[PBEsol] LaNi3 [R-3m], 12 GPa: atomic volume = 13.5 Å^3/atom [experiment: LaNi3 (R-3m) at ambient pressure: volume 15.56 Å³/atom (diffraction)]
[PBE] MgAl2O4 (magnesium aluminate) [R3m], -1% (0001) biaxial strain: (0001) out-of-plane strain = 0.492 %
[HSE06@PBE] ZrPtS2Se2, sheet, +1.6% biaxial strain in its plane: calculated direct band gap = 1.865 eV
[r²SCAN] Mg4CdO5 [I4/m] (remark: doubtful): directional harmonic mean hole mass ⟨1/m_h*⟩⁻¹ = 1.573 m_e
[PET-OMAD-S (machine-learned potential)] ordered Mg0.5Zn0.5O [P3m1]: atomic volume = 11.9 Å^3/atom
[PBEsol+D3(BJ)] LaSO [Cmce], under uniaxial strain of +1.5% in the [100] direction, other dimensions fixed (remark: doubtful): directional harmonic mean hole mass ⟨1/m_h*⟩⁻¹ = 0.841 m_e
[PBEsol] Fe2CoPd [Pmmm], -1.5% (010) biaxial strain: atomic volume = 12.1 Å^3/atom
[PBE] ordered Ge0.25Si0.75O2 [C2/m], +1% (100) biaxial strain: m_e* = 0.40 m_e
[PBEsol] ordered Hf0.5Zr0.5O2 [I41/a]: atomic volume = 11.0 Å^3/atom
[PBEsol] ZrSi5N8 [F-43m]: static k value = 15.6
[PBEsol] ScIn3B3 [R3m], +4.5% (0001) biaxial strain: (0001) out-of-plane strain = -3.765 %
[r²SCAN] GaVC2 [P3m1], +1.5% [0001] uniaxial strain (remark: doubtful: it relaxed to a cell whose proportions differ from the given one's by over 8%): density of states within about 0.2 eV of the Fermi energy = 0.226 states/eV per atom, E(ε) − E(0) = 0.854 meV per atom, tension-positive uniaxial stress = 1.531 GPa
[PBE+D3(BJ)] ScSbSeTe2 [R3m], -2% (0001) biaxial strain: E(ε) − E(0) = 6.286 meV per atom, mean in-plane stress σ_∥ (positive = tensile) = -1.838 GPa
[r²SCAN] AgCoSn2O6 [C222]: net magnetization = 0.00 μ_B/atom
[PBE+U] KNiTiO4 [Pnma]: net magnetization = 0.00 μ_B/atom
[PBEsol] spinel Y2CdS4 [Fd-3m], -0.5% biaxial strain in the (001) plane: m_e* = 0.22 m_e